formula, symmetry, case, theory, remark, net spin moment [Bohr magnetons per atom], experiment
cubic Fe3NiN, "Pm-3m, cubic", using the Fe3PdN cell parameters, DFT (LDA), -, 1.39, unstrained Fe3NiN (Pm-3m): saturation moment per atom = 1.43 μB (powder)
rhombohedral K2RuCl3Br3, "R3m, rhombohedral", -, revPBE, -, 0.22, -
TiVI6, P-31m, -0.5% uniaxial strain along [0001], DFT (LDA), -, 0.28, -
CsRbMnF6, F-43m, -, DFT (PBEsol), -, 0.33, -
orthorhombic ordered K0.5Rb1.5NiO2, "Amm2, orthorhombic", "(001) biaxial strain, ε = -1.2%", DFT (r2SCAN), -, 0.40, -
trigonal MgCdCuO3, "P3m1, trigonal", -, DFT (PBEsol), -, 0.10, -
hexagonal CePdAs, "P63/mmc, hexagonal", -, WC, -, 0.33, -
YCr5Fe7, Imm2, +2% biaxial strain in the (001) plane, DFT (PBEsol), -, 0.57, -
orthorhombic Mn2CoNi, "Pmmm, orthorhombic", "(010) biaxial strain, ε = +1.2%", DFT (PBE), doubtful, 0.15, -
orthorhombic ordered Ta0.5Nb0.5TiO4, "Pmmm, orthorhombic", -, DFT (r2SCAN), -, 0.14, -
tetragonal BaMn2Bi2, "I4/mmm, tetragonal", -, WC, not the ground state, 1.54, -
monoclinic FeNi4W3O16, "C2, monoclinic", -, DFT (r2SCAN), -, 0.50, -
triclinic Zn2CrAs2O9, "P1, triclinic", -, DFT (r2SCAN), -, 0.14, -
Sr2MnVO5, Ima2, -, PBE+U, -, 0.67, -
trirutile NiTa2O6, -, ferromagnetic (001) sheets with alternating magnetization, DFT (PBE), -, 0.00, -
NbMo2ReS8, P-6m2, -, PBE+D3(BJ), -, 0.03, -
Ni9GaAl2, P4/mmm, -, DFT (LDA), -, 0.08, -
triclinic Cs4NiO3, "P-1, triclinic", -, DFT (r2SCAN), -, 0.25, -
HfWTi2O8, Imm2, -2.4% uniaxial strain along [010], DFT (r2SCAN), -, 0.17, -
hexagonal CeAgSn, "P63mc, hexagonal", -, DFT (r2SCAN), -, 0.35, -
KLaCrO3, C2, +2.4% biaxial strain in the (001) plane, PBE+U, -, 0.00, -
orthorhombic CrAl2N3, "Pmmn, orthorhombic", using the TiAl2N3 cell parameters, DFT (PBEsol), -, 0.43, -
LaNi2, Fd-3m, on the lattice of ZrNi2, DFT (PBE), -, 0.00, -
orthorhombic FeCo3, "Pmmm, orthorhombic", -, SCAN, -, 2.00, -
orthorhombic HfVO4, "Cmmm, orthorhombic", "+1.6% [100] uniaxial strain, lateral dimensions fixed", DFT (PBE), -, 0.17, -
NdOF, R-3m, on the lattice of GdOF, DFT (LDA), -, 1.00, -
tetragonal CoCu2, "I4/mmm, tetragonal", -, DFT (PBEsol), -, 0.54, -
rhombohedral FePdNi2, "R3m, rhombohedral", under uniaxial strain of -1% in the [0001] direction, DFT (PBEsol), -, 1.05, -
monoclinic Co2Ni, "Cm, monoclinic", -, DFT (PBEsol), -, 1.29, -
tetragonal Ca3Fe2O6, "I4/mmm, tetragonal", -, PBE+U, -, 0.00, -
orthorhombic Fe3CoB4, "Imm2, orthorhombic", -, r2SCAN+rVV10, -, 0.59, -
hexagonal Fe6SnAs, "P-6m2, hexagonal", "(0001) biaxial strain, ε = -3%", DFT (PBE), -, 1.74, -